crystal, functional, theoretical band gap [eV], experiment
half-Heusler ScPdSb, r2SCANh, 0.7, band gap 0.23 eV